Calculated properties

Ta$_{3}$W$_{2}$Mo (Cmmm) by BEEF-vdW → average DOS within approximately ±0.4 eV of the Fermi level 0.754 states/eV per atom
Cd$_{2}$Zn$_{5}$Te$_{7}$ (R3m), +1% (0001) biaxial strain, out-of-plane dimension fixed by r2SCAN → strain energy 1.772 meV/atom, ⟨σ$_{∥}$⟩ (tension positive) 1.030 GPa
LiMgPtSb (F$\bar{4}$3m) by MACE-MPA-0 (machine-learned potential) → E$_{f}$ -0.60 eV per atom
Pd2Ni2GeTa (P4mm) by rSCAN → calculated band gap 0.00 eV
ordered HgSe$_{0.2}$Te$_{0.8}$ (I$\bar{4}$m2), using the Cd$_{5}$SeTe$_{4}$ cell parameters by r2SCAN → mean nearest-neighbor separation 2.792 Å, average distance from the Hg site to its 4 nearest neighbors 2.804 Å
Ti$_{3}$MnS$_{6}$ (R$\bar{3}$) by MACE-MPA-0 (machine-learned potential) → E$_{f}$ -1.26 eV per atom
Ga$_{4}$BP$_{4}$Sb (R3m) by BLYP → average DOS within approximately ±0.2 eV of the Fermi level 0.074 states/eV per atom
SnV$_{2}$S$_{6}$ (C2/m), FM by LDA → spin polarization P close to the Fermi level 18.86 %, largest single-site spin moment (m$_{max}$) 0.630 μ_B
Zn$_{2}$InPN$_{4}$ (I$\bar{4}$) by RS-DDH → calculated band gap 2.86 eV
HgGa6Al (P4/mmm), at 10 GPa by M06-SX → calculated band gap 0.00 eV
Nb$_{3}$NiO$_{8}$ (Cm) by r2SCAN+rVV10 → magnetic moment 0.17 Bohr magnetons per atom
HfTi$_{2}$Te$_{6}$ (P$\bar{3}$1m), +2.4% (0001) biaxial strain, out-of-plane dimension fixed by HSE06+D3(BJ) → calculated band gap 0.00 eV
Pb$_{3}$HgTe$_{4}$ (P1) by r2SCAN → calculated band gap 0.71 eV
Ta4InC2As (P-6m2) by PET-OMat-S (machine-learned potential) → E$_{f}$ -0.51 eV per atom
Ga$_{4}$AlN$_{2}$P$_{3}$ (R3m), 10 GPa by HSE06 → calculated band gap 0.00 eV
CsHSe (P2$_{1}$/m) by SCAN (remark: doubtful: it includes the strain energy of another functional's geometry) → E$_{f}$ -0.83 eV per atom; vs experiment: CsHSe (Pm-3m): formation enthalpy = -36.7 kcal/mol (298 K)
bcc silver, 5 GPa by rSCAN → volume 16.7 Å³/atom; vs experiment: Ag (Fm-3m) at ambient pressure: volume = 17.06 Å³/atom (diffraction)
chalcopyrite zinc silicon arsenide, +3.6% uniaxial deformation along [001], cell otherwise fixed by N12 → calculated band gap 0.88 eV; vs experiment: unstrained ZnSiAs2 (chalcopyrite, I-42d): band gap = 1.7 eV (298 K)
Mg$_{3}$HfTi$_{2}$Ag$_{6}$ (Cmmm) by r2SCAN → cell length a 4.348 Å, b-axis lattice constant 13.02 Å, c-axis lattice parameter 7.621 Å, ρ$_{calc}$ 7.653 g cm⁻³, mean nearest-neighbor separation 2.866 Å, min. Mg–1NN distance 2.859 Å
Sr$_{2}$UMnO$_{6}$ (Fm$\bar{3}$m) by PBEsol → magnetic moment 0.50 Bohr magnetons per atom
ordered Mg$_{0.5}$Zn$_{0.5}$Se$_{0.75}$Te$_{0.25}$ (C2) by HSE06 → CBM effective mass 0.17 m_e
gamma-glycine (C2H5NO2) (P31), at 2 GPa by HSE06+BSE → exciton binding energy (lowest direct state) 3.232 eV, refractive index at λ = 589 nm from the Bethe–Salpeter equation 1.688
ordered In$_{0.125}$Ga$_{0.375}$Al$_{0.5}$Sb (R3m) by r2SCAN → calculated band gap 0.48 eV
Lu$_{3}$SiN (Cmcm) by MACE-MPA-0 (machine-learned potential) → min. optical phonon freq. at Γ (imag. as negative) 68.25 cm⁻¹
TaCo (Pm-3m) by SOGGA (remark: not the ground state) → average DOS within approximately ±0.2 eV of the Fermi level 1.145 states/eV per atom, Fermi-surface average of v$_{F}$ 2.546 10⁵ m/s, spin polarization P close to the Fermi level -4.99 %, largest single-site spin moment (m$_{max}$) 1.337 μ_B, E$_{MAE}$ (easy axis > 0) 0.000 meV/atom, magnetocrystalline anisotropy energy density (positive for an easy axis) 0.000 MJ/m³
Lu$_{3}$Cu$_{3}$SeS$_{5}$ (P31m) by r2SCAN+D4 → volume 19.7 Å³/atom
SnSb$_{2}$O$_{6}$ (C2/c), (001)-plane biaxial strain: -1.6% by HSE06 → calculated smallest valence-to-conduction band gap at the same k-point 0.451 eV
PbZrO3 (R3c) by PBEsol → threshold energy for strong absorption (10 per micrometer) 3.711 eV, reflectance at 589 nm 20.78 %, n(589 nm) 2.675, extinction coefficient at 589 nm 0.000, n(193 nm) 2.380, extinction coefficient at 193 nm 2.125; vs experiment: PbZrO3 (Pbam): refractive index = 2.16 (at 589 nm, least principal value)
C$_{3}$H$_{12}$AlN (R3m), 1 GPa by HSE06+D3 → cell length a 8.930 Å, c-axis lattice parameter 6.361 Å, ρ$_{calc}$ 1.010 g cm⁻³, mean nearest-neighbor separation 1.231 Å, min. N–1NN distance 1.470 Å, maximum first-shell N–neighbour separation r$_{max}$ 1.470 Å
LuFeGa5 (P4/mmm) by PET-OMat-S (machine-learned potential) → second-order elastic constant C$_{44}$ 56.57 GPa, Poisson's ratio from the Hill-averaged bulk and shear moduli 0.242, v$_{L}$ (polycrystal) 4.438 km/s, transverse elastic wave velocity in the polycrystal 2.589 km/s, θ$_{D}$ from elastic constants 332.0 K
Li2PtH6 (Fm-3m), +2% uniaxial strain along [110], other dimensions held by LDA → strain energy 0.556 meV/atom, longitudinal stress in uniaxial tension (+) or compression (−) 1.483 GPa
Tl2BiSbO8 (Immm) by MACE-MPA-0 (machine-learned potential) → volume 14.5 Å³/atom